DFT results

Nd2FeO4 [I4/mmm] | SevenNet-0 (machine-learned potential) | K0: 140 GPa
wurtzite InAs | PBE+D3 | K0: 53 GPa [measured: InAs (F-43m): bulk modulus = 57.9 GPa (from measured elastic constants)]
ScBN2 [P4/mmm], at 6 GPa | DFT (PBE) | K0: 225 GPa
CoPt3GeSi3 [Pm] | PET-OMat-S (machine-learned potential) | K0: 172 GPa
CsCl-type InLa [Pm-3m] | r2SCAN meta-GGA | K0: 51 GPa
Ti [Fm-3m] | GFN1-xTB (tight binding) | K0: 152 GPa [measured: Ti (P63/mmc): bulk modulus = 105 GPa (polycrystal, 298 K)]
YSc2Al2N5 [R-3m] | PET-OMat-S (machine-learned potential) | K0: 195 GPa
ZnGeTi2O6 [R3] | DFT (PBE) | K0: 133 GPa